Relaxed structures from a DFT study of Al on La's site in La2O3 (Ia-3)

They can include metastable forms and reference structures, such as a clean host or a free molecule. Learned potentials proposed many of the starting structures, and made any amorphous part.

A periodic cell (AlLa31O48, charge +2), relaxed in DD-RSH-CAM with forces of up to 0.12 eV/Å left:
80
Lattice="0 0 -11.3787 0 11.3787 0 11.3787 0 0" pbc="T T T"
La 5.682 0.05 -11.354
La 11.36 5.696 -11.377
La 8.518 2.534 -11.35
La 2.786 3.152 -11.329
La 5.674 5.664 -11.334
La 8.538 8.201 -11.348
O 7.267 4.238 -10.191
O 1.554 7.212 -10.187
O 9.845 9.925 -10.191
O 3.683 1.286 -9.979
O 10.19 1.592 -9.911
O 1.14 4.144 -9.91
O 6.828 7.301 -9.866
O 7.096 1.162 -9.77
O 4.205 4.486 -9.756
O 9.924 6.895 -9.77
O 1.592 10.501 -9.826
O 4.435 9.805 -9.697
Al 2.721 0.193 -8.942
La 0 8.549 -8.852
La 5.654 2.822 -8.771
La 8.229 5.649 -8.515
La 2.499 5.694 -8.533
La 8.885 11.374 -8.527
O 3.962 10.295 -8.413
La 0.067 2.797 -8.226
La 5.796 8.447 -8.16
O 1.796 0.976 -7.625
O 9.947 4.461 -7.285
O 6.905 4.138 -7.16
O 4.223 6.945 -7.221
O 10.21 9.778 -7.151
O 7.132 10.186 -7.213
O 1.131 7.221 -7.127
O 9.904 1.421 -6.86
O 1.609 4.17 -6.876
O 4.867 1.842 -6.846
O 7.277 7.133 -6.826
La 2.94 2.473 -5.736
La 8.562 3.163 -5.698
La 5.698 5.649 -5.657
La 11.351 5.621 -5.7
La 0.055 11.299 -5.71
La 5.844 0.147 -5.631
La 2.744 8.034 -5.59
La 8.547 8.861 -5.65
O 1.67 9.87 -4.563
O 7.321 1.429 -4.484
O 4.101 4.198 -4.479
O 9.811 7.133 -4.505
O 1.189 1.525 -4.308
O 10.191 4.094 -4.236
O 4.51 7.247 -4.186
O 6.885 9.802 -4.161
O 4.263 1.102 -4.067
O 7.143 4.5 -4.105
O 1.479 6.812 -4.124
O 9.976 10.216 -4.112
La 11.358 8.505 -3.161
La 5.676 2.851 -3.147
La 2.516 0.003 -2.852
La 3.191 5.645 -2.779
La 8.851 5.683 -2.828
La 8.215 11.355 -2.779
La 11.374 2.843 -2.532
La 5.668 8.529 -2.455
O 9.897 1.19 -1.575
O 1.451 4.515 -1.548
O 7.138 6.864 -1.539
O 10.195 7.284 -1.459
O 1.144 9.775 -1.452
O 4.211 10.211 -1.456
O 6.802 1.551 -1.408
O 4.519 4.074 -1.412
O 1.562 1.477 -1.22
O 9.795 4.231 -1.16
O 4.086 7.161 -1.107
O 7.212 9.949 -1.052
La 11.367 0.048 -0.023
La 2.771 8.889 -0.014

A periodic cell (AlLa31O48), relaxed in DD-RSH-CAM:
80
Lattice="0 0 -11.3787 0 11.3787 0 11.3787 0 0" pbc="T T T"
La 8.497 2.498 -11.374
La 5.681 5.677 -11.351
La 11.363 5.709 -11.376
La 8.522 8.205 -11.354
La 2.902 8.879 -11.356
La 0.05 0.052 -11.343
La 2.79 3.165 -11.343
La 5.642 11.306 -11.308
O 4.857 9.427 -10.256
O 7.248 4.211 -10.229
O 1.594 7.18 -10.197
O 9.88 9.938 -10.202
O 10.208 1.594 -9.899
O 1.147 4.123 -9.924
O 6.9 7.219 -9.884
O 7.12 1.144 -9.79
O 4.189 4.447 -9.775
O 9.954 6.892 -9.791
O 3.809 1.083 -9.692
O 1.722 10.364 -9.585
La 0.054 8.568 -8.861
La 5.638 2.777 -8.792
La 2.503 5.688 -8.533
La 8.189 5.69 -8.534
Al 2.855 11.377 -8.533
La 8.884 11.377 -8.536
La 5.644 8.601 -8.277
La 0.055 2.81 -8.208
O 1.72 1.012 -7.479
O 3.808 10.293 -7.37
O 9.953 4.484 -7.279
O 4.19 6.933 -7.297
O 7.12 10.237 -7.277
O 6.902 4.158 -7.185
O 10.21 9.787 -7.17
O 1.149 7.258 -7.146
O 9.879 1.44 -6.869
O 1.593 4.198 -6.871
O 4.859 1.949 -6.811
O 7.245 7.167 -6.84
La 5.638 0.068 -5.758
La 2.902 2.499 -5.715
La 8.524 3.173 -5.712
La 5.678 5.698 -5.721
La 11.362 5.672 -5.695
La 2.793 8.215 -5.725
La 8.499 8.88 -5.696
La 0.051 11.33 -5.726
O 7.259 1.446 -4.543
O 4.082 4.24 -4.494
O 9.794 7.154 -4.518
O 1.596 9.897 -4.524
O 1.138 1.561 -4.279
O 4.502 7.318 -4.271
O 10.196 4.107 -4.226
O 6.839 9.803 -4.224
O 4.197 1.129 -4.087
O 7.137 4.527 -4.137
O 1.471 6.875 -4.149
O 9.943 10.225 -4.138
La 5.673 2.829 -3.199
La 11.365 8.54 -3.175
La 2.492 -0.001 -2.846
La 8.172 0.001 -2.846
La 3.171 5.691 -2.845
La 8.849 5.688 -2.845
La 11.362 2.837 -2.516
La 5.669 8.55 -2.492
O 9.944 1.15 -1.552
O 7.137 6.854 -1.556
O 4.197 10.252 -1.6
O 6.836 1.573 -1.465
O 1.471 4.501 -1.543
O 10.193 7.273 -1.464
O 4.5 4.06 -1.42
O 1.136 9.819 -1.411
O 1.597 1.482 -1.166
O 9.795 4.224 -1.171
O 4.083 7.137 -1.195
O 7.259 9.932 -1.149

A periodic cell (AlLa31O48, charge -1, net moment 1 μB), relaxed in DD-RSH-CAM:
80
Lattice="0 0 -11.3787 0 11.3787 0 11.3787 0 0" pbc="T T T"
La 2.775 3.13 -11.353
La 2.814 8.879 -11.347
La 5.626 11.276 -11.304
O 4.827 9.396 -10.252
O 7.218 4.197 -10.238
O 1.575 7.069 -10.223
O 9.683 9.909 -10.23
O 1.268 10.01 -10.001
O 10.205 1.568 -9.916
O 1.137 4.083 -9.928
O 6.87 7.195 -9.898
O 7.116 1.161 -9.79
O 4.193 4.465 -9.789
O 9.884 6.812 -9.842
O 3.907 1.194 -9.682
La 5.673 2.827 -8.851
La 11.352 8.514 -8.907
La 8.17 5.672 -8.561
La 2.489 5.699 -8.533
La 8.849 11.366 -8.546
La 5.626 8.608 -8.278
La 0.05 2.796 -8.224
Al 3.41 0.564 -8.057
O 1.794 1.099 -7.431
O 9.925 4.473 -7.302
O 4.191 6.945 -7.286
O 7.116 10.203 -7.262
O 3.97 10.39 -7.343
O 6.84 4.064 -7.173
O 1.134 7.245 -7.163
O 10.188 9.798 -7.19
O 4.472 1.67 -7.066
O 9.881 1.445 -6.879
O 1.557 4.219 -6.859
O 7.261 7.126 -6.867
La 0.036 11.306 -5.754
La 8.535 3.147 -5.707
La 5.692 5.705 -5.706
La 11.349 5.686 -5.725
La 2.84 8.225 -5.66
La 8.504 8.867 -5.72
La 2.824 2.568 -5.613
La 5.589 11.315 -5.643
O 1.489 9.866 -4.596
O 7.239 1.444 -4.529
O 4.11 4.238 -4.521
O 9.777 7.132 -4.548
O 1.125 1.554 -4.284
O 4.516 7.183 -4.251
O 10.201 4.087 -4.241
O 7.156 4.516 -4.15
O 1.476 6.862 -4.154
O 6.91 9.771 -4.226
O 9.926 10.232 -4.171
O 4.204 1.26 -4.087
La 5.688 2.837 -3.17
La 11.345 8.532 -3.212
La 8.843 5.68 -2.859
La 2.528 11.3 -2.916
La 8.166 11.364 -2.854
La 3.164 5.673 -2.845
La 5.579 8.593 -2.56
La 11.35 2.796 -2.513
O 9.881 1.16 -1.61
O 7.103 6.819 -1.595
O 1.137 9.792 -1.567
O 6.822 1.559 -1.453
O 1.454 4.46 -1.55
O 10.178 7.254 -1.483
O 4.167 10.295 -1.531
O 4.482 4.057 -1.422
O 1.584 1.446 -1.165
O 9.771 4.201 -1.184
O 4.052 7.124 -1.233
O 7.207 9.916 -1.182
La 8.498 2.473 -0.01
La 5.639 5.705 -0.006
La 11.345 5.674 -0.015
La 8.462 8.176 -0.02
La 0.008 11.327 -0.01

A periodic cell (AlLa31O48, charge -2), relaxed in DD-RSH-CAM with forces of up to 0.15 eV/Å left:
80
Lattice="0 0 -11.3787 0 11.3787 0 11.3787 0 0" pbc="T T T"
La 2.671 3.124 -11.293
La 5.642 5.672 -11.334
La 8.505 8.216 -11.341
La 2.898 8.914 -11.344
La 5.625 11.306 -11.288
O 7.211 4.212 -10.215
O 1.58 7.241 -10.224
O 4.827 9.452 -10.154
O 9.848 9.958 -10.191
O 3.832 1.221 -9.942
O 10.015 1.659 -9.933
O 1.065 4.282 -9.934
O 6.915 7.191 -9.892
O 7.059 1.147 -9.786
O 4.144 4.449 -9.78
O 9.944 6.915 -9.793
O 1.655 10.386 -9.706
Al 2.228 0.67 -9.222
La 0.045 8.599 -8.886
La 5.611 2.78 -8.809
La 8.857 0.021 -8.556
La 2.473 5.711 -8.541
La 8.189 5.684 -8.533
La 0.043 2.81 -8.324
La 5.664 8.564 -8.154
O 1.681 1.04 -7.509
O 9.917 4.552 -7.263
O 4.21 6.787 -7.279
O 7.203 10.234 -7.277
O 6.904 4.126 -7.181
O 1.144 7.274 -7.163
O 10.234 9.8 -7.18
O 9.873 1.448 -6.888
O 4.84 1.865 -6.87
O 1.594 4.194 -6.897
O 7.274 7.147 -6.827
O 4.388 9.656 -6.483
La 2.918 2.477 -5.767
La 0.066 11.338 -5.762
La 8.55 3.166 -5.717
La 5.686 5.649 -5.705
La 11.374 5.677 -5.72
La 2.888 8.161 -5.654
La 8.544 8.883 -5.695
La 5.685 11.371 -5.709
O 7.343 1.46 -4.47
O 4.088 4.199 -4.516
O 9.807 7.165 -4.532
O 1.578 9.883 -4.536
O 1.144 1.571 -4.348
O 10.191 4.136 -4.255
O 4.553 7.189 -4.179
O 6.934 9.771 -4.17
O 9.968 10.241 -4.152
O 4.216 1.144 -4.084
O 7.151 4.517 -4.126
O 1.448 6.82 -4.064
La 5.678 2.811 -3.181
La 0.008 8.554 -3.174
La 2.5 0 -2.881
La 8.839 5.714 -2.857
La 3.187 5.644 -2.814
La 8.202 11.377 -2.821
La 11.357 2.869 -2.575
La 5.681 8.531 -2.491
O 9.908 1.251 -1.603
O 1.421 4.516 -1.554
O 7.122 6.85 -1.556
O 4.209 10.232 -1.605
O 6.807 1.543 -1.454
O 4.551 4.082 -1.453
O 10.158 7.322 -1.481
O 1.166 9.831 -1.447
O 1.571 1.512 -1.345
O 9.764 4.277 -1.194
O 4.078 7.137 -1.162
O 7.253 9.918 -1.124
La 0.019 0.146 0
La 8.443 2.543 -0.021
La 11.352 5.766 -0.03

A periodic cell (AlLa31O48, charge +1, net moment 1 μB), relaxed in HSE06:
80
Lattice="0 0 -11.3787 0 11.3787 0 11.3787 0 0" pbc="T T T"
La 8.502 2.511 -11.371
La 5.685 5.658 -11.355
La 8.547 8.197 -11.363
La 2.883 8.88 -11.352
La 2.801 3.134 -11.323
La 5.652 11.318 -11.302
O 7.259 4.212 -10.212
O 1.587 7.198 -10.187
O 9.853 9.924 -10.203
O 4.714 9.56 -10.047
O 10.196 1.591 -9.907
O 1.15 4.128 -9.92
O 6.893 7.236 -9.877
O 7.102 1.146 -9.771
O 3.692 1.23 -9.841
O 4.206 4.476 -9.766
O 9.956 6.89 -9.777
O 1.619 10.455 -9.716
La 0.034 8.56 -8.856
Al 2.707 0.16 -8.762
La 5.655 2.807 -8.785
La 2.51 5.693 -8.536
La 8.23 5.66 -8.533
La 8.877 11.376 -8.536
La 5.754 8.493 -8.275
La 0.045 2.819 -8.227
O 3.643 10.398 -7.586
O 1.698 1.04 -7.541
O 9.951 4.478 -7.279
O 4.213 6.945 -7.272
O 7.113 10.206 -7.261
O 6.904 4.14 -7.176
O 10.21 9.783 -7.161
O 1.14 7.244 -7.134
O 9.872 1.435 -6.861
O 1.602 4.195 -6.867
O 4.85 1.889 -6.839
O 7.282 7.138 -6.845
La 5.765 0.115 -5.683
La 2.918 2.502 -5.716
La 8.547 3.167 -5.703
La 11.359 5.648 -5.695
La 5.698 5.675 -5.692
La 2.773 8.12 -5.658
La 8.524 8.859 -5.678
La 0.041 11.327 -5.715
O 1.644 9.891 -4.563
O 7.29 1.431 -4.527
O 4.093 4.221 -4.491
O 9.805 7.147 -4.514
O 1.162 1.553 -4.292
O 10.2 4.097 -4.229
O 4.516 7.281 -4.237
O 6.858 9.803 -4.204
O 4.239 1.113 -4.085
O 7.142 4.512 -4.117
O 1.488 6.85 -4.142
O 9.963 10.225 -4.125
La 5.68 2.835 -3.155
La 11.372 8.528 -3.162
La 3.181 5.663 -2.809
La 8.854 5.683 -2.837
La 2.516 11.374 -2.847
La 8.197 11.365 -2.803
La 11.374 2.84 -2.525
La 5.679 8.531 -2.491
O 9.921 1.164 -1.574
O 1.467 4.511 -1.552
O 7.145 6.848 -1.555
O 4.215 10.23 -1.562
O 10.21 7.279 -1.466
O 6.826 1.554 -1.445
O 4.516 4.055 -1.414
O 1.147 9.801 -1.44
O 1.586 1.476 -1.189
O 9.797 4.226 -1.16
O 4.097 7.14 -1.156
O 7.245 9.926 -1.101
La 0.018 0.036 -0.005
La 11.376 5.7 -0.001

A periodic cell (AlLa31O48, charge +1, net moment 1 μB), relaxed in DD-RSH-CAM with forces of up to 0.14 eV/Å left:
80
Lattice="0 0 -11.3787 0 11.3787 0 11.3787 0 0" pbc="T T T"
La 8.505 2.51 -11.368
La 8.548 8.194 -11.361
La 2.894 8.88 -11.358
La 2.798 3.137 -11.318
La 5.68 5.66 -11.349
La 5.654 11.301 -11.306
O 7.259 4.215 -10.209
O 1.586 7.205 -10.179
O 9.859 9.922 -10.2
O 4.737 9.538 -10.079
O 10.191 1.588 -9.904
O 1.15 4.133 -9.916
O 6.9 7.231 -9.871
O 7.099 1.147 -9.777
O 3.669 1.234 -9.845
O 4.208 4.471 -9.763
O 9.956 6.89 -9.779
O 1.625 10.474 -9.728
La 0.026 8.556 -8.857
Al 2.676 0.19 -8.783
La 5.659 2.806 -8.778
La 2.508 5.698 -8.536
La 8.221 5.66 -8.523
La 8.884 11.374 -8.537
La 5.753 8.49 -8.277
La 0.043 2.816 -8.217
O 1.691 1.059 -7.565
O 3.621 10.436 -7.623
O 9.948 4.478 -7.27
O 4.213 6.954 -7.263
O 7.108 10.2 -7.256
O 6.904 4.142 -7.176
O 10.202 9.781 -7.162
O 1.135 7.233 -7.133
O 9.867 1.432 -6.864
O 1.605 4.197 -6.872
O 4.85 1.894 -6.835
O 7.284 7.134 -6.835
La 5.78 0.129 -5.676
La 2.919 2.5 -5.716
La 8.547 3.175 -5.702
La 11.358 5.641 -5.693
La 5.703 5.673 -5.688
La 8.523 8.862 -5.676
La 0.032 11.325 -5.713
La 2.759 8.102 -5.643
O 1.642 9.889 -4.562
O 7.291 1.431 -4.527
O 4.095 4.215 -4.488
O 9.807 7.145 -4.509
O 1.167 1.541 -4.295
O 10.195 4.096 -4.228
O 4.513 7.271 -4.229
O 6.866 9.803 -4.196
O 4.242 1.116 -4.085
O 7.144 4.509 -4.116
O 1.488 6.849 -4.141
O 9.972 10.222 -4.125
La 5.681 2.836 -3.159
La 11.369 8.528 -3.162
La 3.186 5.654 -2.811
La 8.86 5.682 -2.838
La 2.512 11.372 -2.846
La 8.197 11.368 -2.801
La 11.377 2.837 -2.522
La 5.681 8.525 -2.479
O 9.923 1.167 -1.572
O 4.216 10.224 -1.568
O 6.846 1.56 -1.453
O 1.471 4.506 -1.543
O 7.151 6.844 -1.545
O 10.206 7.278 -1.464
O 4.516 4.059 -1.416
O 1.144 9.807 -1.443
O 1.582 1.479 -1.193
O 9.807 4.229 -1.162
O 4.098 7.131 -1.162
O 7.252 9.926 -1.104
La 0.02 0.037 -0.008
La 0.004 5.703 -0.002

A periodic cell (AlLa31O48, charge +1, atomic moments summing to 0.9 μB), relaxed in r2SCAN:
80
Lattice="0 0 -11.3787 0 11.3787 0 11.3787 0 0" pbc="T T T"
La 5.69 5.713 -11.377
La 11.362 5.731 -11.368
La 8.543 8.227 -11.359
La 5.727 11.292 -11.355
La 0.056 0.055 -11.338
La 2.91 8.883 -11.346
O 7.274 4.234 -10.238
O 1.606 7.19 -10.196
O 4.867 9.462 -10.242
O 9.881 9.947 -10.205
O 10.22 1.601 -9.906
O 1.146 4.131 -9.926
O 6.908 7.232 -9.892
O 7.138 1.165 -9.815
O 4.212 4.469 -9.806
O 9.954 6.902 -9.773
O 1.731 10.377 -9.54
O 3.796 1.047 -9.406
La 5.728 2.866 -8.847
La 0.06 8.575 -8.839
La 8.871 0.004 -8.533
La 2.515 5.691 -8.528
La 8.229 5.704 -8.542
La 5.656 8.566 -8.284
Al 2.787 11.29 -8.342
La 0.038 2.813 -8.215
O 1.635 0.943 -7.365
O 9.943 4.484 -7.291
O 4.207 6.901 -7.299
O 7.108 10.227 -7.293
O 6.856 4.099 -7.184
O 10.201 9.78 -7.157
O 3.732 10.166 -7.234
O 4.643 1.751 -7.096
O 1.15 7.26 -7.146
O 9.857 1.446 -6.861
O 1.581 4.192 -6.87
O 7.264 7.149 -6.855
La 5.642 0.002 -5.75
La 2.842 2.504 -5.706
La 8.539 3.163 -5.707
La 5.68 5.71 -5.711
La 11.366 5.68 -5.69
La 2.806 8.251 -5.745
La 8.507 8.854 -5.696
La 0.024 11.333 -5.7
O 7.227 1.44 -4.599
O 4.088 4.229 -4.543
O 9.789 7.151 -4.524
O 1.592 9.904 -4.502
O 1.14 1.587 -4.259
O 4.512 7.324 -4.274
O 6.81 9.817 -4.251
O 4.21 1.15 -4.152
O 10.205 4.098 -4.224
O 7.139 4.525 -4.127
O 1.459 6.867 -4.135
O 9.917 10.213 -4.116
La 5.671 2.84 -3.195
La 11.371 8.54 -3.153
La 8.197 0.013 -2.872
La 3.169 5.711 -2.875
La 2.515 0.005 -2.844
La 8.843 5.696 -2.846
La 11.37 2.855 -2.527
La 5.671 8.55 -2.522
O 9.959 1.155 -1.571
O 7.138 6.876 -1.575
O 4.23 10.281 -1.604
O 6.846 1.579 -1.481
O 1.485 4.526 -1.54
O 10.199 7.286 -1.452
O 4.509 4.088 -1.448
O 1.159 9.826 -1.4
O 9.806 4.236 -1.17
O 4.08 7.159 -1.201
O 7.28 9.957 -1.154
O 1.645 1.487 -1.135
La 8.53 2.519 -0.016
La 2.783 3.236 -0.011
